[PBE+D3(BJ)] Au₂Sr (space group P6/mmm): ΔEf = -0.65 eV per atom
[hybrid DFT (HSE06)] ordered Hf₀.₂₅Zr₀.₇₅O₂ (space group P4̄m2), -0.8% biaxial strain in the (001) plane: calculated direct band gap = 5.887 eV
[DFT (PBEsol)] NbInO₂Te₂ (space group P2₁), +1% uniaxial strain along [001]: calculated bandgap energy = 0.37 eV
[DFT (PBEsol)] AlFe₂Ru₃O₉ (space group Cmmm) (remark: not the ground state; doubtful): ρ_calc = 6.165 g/cm³, average nearest-neighbour interatomic distance = 1.902 Å, unit-cell parameter a = 5.899 Å, unit-cell edge length b = 15.93 Å, c = 3.358 Å, ⟨d⟩ from the Ru site to its 12 NNs = 2.617 Å
[SevenNet-l3i5 (machine-learned potential)] Cu₃Pd₃CoMn (space group P4̄m2): lowest optical-branch frequency at the BZ center (negative for an imaginary mode) = 77.16 cm-1
[DFT (r2SCAN)] In₃Se₂S, free-standing 2D crystal, +1% biaxial strain in its plane: average nearest-neighbour interatomic distance = 2.610 Å, thickness excluding van der Waals radii = 5.356 Å, d_min(In–first shell) = 2.548 Å, longest In–neighbour distance in the first coordination sphere = 2.802 Å
[DFT (PBEsol)] D022 NbAl3 (space group I4/mmm): average volume per atom = 15.7 Å³/atom
[DFT (PBEsol)] MoTiSr₂Te₆ (space group P3̄m1): ρ_calc = 6.235 g/cm³, average nearest-neighbour interatomic distance = 2.905 Å, unit-cell parameter a = 7.530 Å, c = 5.882 Å, ⟨d⟩ from the Mo site to its 8 NNs = 2.795 Å
[DFT (PBE)] In2Ga3AlN6 (space group Pm): average volume per atom = 13.0 Å³/atom
[DFT (PBEsol)] B2NAs (space group Pm): electronic density of states near the Fermi level (within about 0.4 eV) = 0.138 states/eV per atom
[SevenNet-l3i5 (machine-learned potential)] Rh (space group Fm3̄m): GH = 102.1 GPa, VRH-averaged elastic modulus E = 271.8 GPa, elastic stiffness constant C11 = 347.2 GPa, elastic stiffness constant C12 = 229.5 GPa, elastic stiffness constant C44 = 147.6 GPa, Poisson's ratio from the Hill-averaged bulk and shear moduli = 0.331; vs experiment: shear modulus = 150 GPa (fcc), Young's modulus = 386 GPa (293 K, 99% purity), C11 = 412.6 GPa (single crystal, 300 K), C12 = 194 GPa (single crystal), C44 = 184 GPa (fcc, 300 K), Poisson's ratio = 0.27
[Stillinger-Weber (force field)] Cd5ZnS5Se (space group P2), +3% uniaxial strain along [001], other dimensions held: elastic strain energy = 7.236 meV per atom, tension-positive uniaxial stress = 3.128 GPa
[DFT (LDA)] PbSi₅C₅Sn (space group P3m1), -0.8% biaxial strain in the (0001) plane: electronic density of states near the Fermi level (within about 0.4 eV) = 0.132 states/eV per atom
[DFT (PBE)] pyrite-type CdSe₂: ρ_calc = 5.844 g/cm³, average nearest-neighbour interatomic distance = 2.549 Å, unit-cell parameter a = 6.748 Å, ⟨d⟩ from the Cd site to its 6 NNs = 2.855 Å; vs experiment: a = 6.615 Å
[DFT (PBEsol)] ZrSiO₄ (space group P4̄m2), on the lattice of ZrTiO4: average nearest-neighbour interatomic distance = 1.947 Å, ⟨d⟩ from the Si site to its 4 NNs = 1.905 Å
[DFT (LDA)] CuIn2Se3Br (space group P1), +2% uniaxial strain along [100]: calculated direct band gap = 0.535 eV
[DFT (PBE)] Mn (space group Im3̄m) (remark: not the ground state): average volume per atom = 11.0 Å³/atom; vs experiment: Mn (I-43m): volume = 12.21 Å³/atom (298 K, diffraction)
[PBE+D3(BJ)] TiSSe (space group P2/m): average volume per atom = 19.3 Å³/atom
[DFT (LDA)] InB₂N₂P (space group P3m1): ΔEf = -0.29 eV per atom
[PBE+U] Ni₂KF₇ (space group Cmmm): unit-cell parameter a = 6.194 Å, unit-cell edge length b = 10.27 Å, c = 3.899 Å
[DFT (LDA)] orthorhombic perovskite MgGeO₃, +0.5% biaxial strain in the (001) plane: average volume per atom = 9.1 Å³/atom; vs experiment: unstrained MgGeO3 (C2/c): volume = 10.88 Å³/atom (293 K, diffraction)
[HSE06@PBE] tetragonal GeO₂: calculated direct band gap = 3.456 eV; vs experiment: band gap = 4.6 eV (rutile)
[DFT (PBE)] Mn₂SrAs₂ (space group P3̄m1), +1.6% biaxial strain in the (0001) plane, other dimensions held: net magnetization = 0.00 μB/atom
[rev-vdW-DF2] PtRuNb₂ (space group P4/mmm): average volume per atom = 16.0 Å³/atom